1. L10 VIr [P4/mmm]: r²SCAN+SOC density of states within about 0.4 eV of the Fermi energy 1.044 states/eV per atom
2. Ti2CrMoC4 [P-1]: GGA-PBEsol density of states within about 0.4 eV of the Fermi energy 0.398 states/eV per atom, maximum local spin moment 0.906 Bohr magnetons
3. La4IrSe2S [P2/m], neutral iridium monovacancy, 32-atom cell: HSE density of states within about 0.4 eV of the Fermi energy 0.529 states/eV per atom
4. 4H(a)-TaSe2: rVV10 density of states within about 0.4 eV of the Fermi energy 0.690 states/eV per atom
5. Ti3MoRu2 [P4/mmm]: HSE density of states within about 0.4 eV of the Fermi energy 0.544 states/eV per atom
6. Fe3Sn [P63/mmc]: r²SCAN density of states within about 0.4 eV of the Fermi energy 0.517 states/eV per atom, spin polarisation of the electronic states near the Fermi level -25.76 %, maximum local spin moment 2.600 Bohr magnetons; vs experiment: ordered moment 2.27 μB (single crystal, for Fe, 2 K, SQUID saturation magnetisation per Fe)
7. Ba2Au2SnAs [P-6m2], neutral arsenic monovacancy, 24-atom cell: r²SCAN (remark: doubtful) density of states within about 0.4 eV of the Fermi energy 0.392 states/eV per atom
8. ordered Cs0.5K1.5MgPb [Pm], scandium dopant on a magnesium site, 1 in 8: GGA-PBEsol density of states within about 0.4 eV of the Fermi energy 0.403 states/eV per atom
9. PdTe5 [P2/m], lead dopant on a palladium site, 1 in 4: r²SCAN density of states within about 0.4 eV of the Fermi energy 0.461 states/eV per atom
10. Zn3GaO4 [I-42m]: LDA density of states within about 0.4 eV of the Fermi energy 0.103 states/eV per atom
11. Mg6LaCu2 [P4/mmm]: PBEsol+SOC (remark: doubtful: the k-mesh, or the interpolation on it, may be too coarse) density of states within about 0.4 eV of the Fermi energy 0.569 states/eV per atom
12. Ca2Zn4AlGe3 [P-4m2], neutral germanium monovacancy (4-fold site), 40-atom cell: r²SCAN density of states within about 0.4 eV of the Fermi energy 0.208 states/eV per atom
13. Ru7Ir5 [P3m1], nickel dopant on a ruthenium site (site 3 of 7), 14.3% Ni: LDA density of states within about 0.4 eV of the Fermi energy 0.988 states/eV per atom
14. Ti2Pd5 [P-1], neutral titanium monovacancy, 28-atom cell: HSE density of states within about 0.4 eV of the Fermi energy 0.512 states/eV per atom
15. Zr3MnAl3Si2 [P-62m]: MGGAC density of states within about 0.4 eV of the Fermi energy 0.436 states/eV per atom
16. MgAg2Zn [Fm-3m]: LDA density of states within about 0.4 eV of the Fermi energy 0.270 states/eV per atom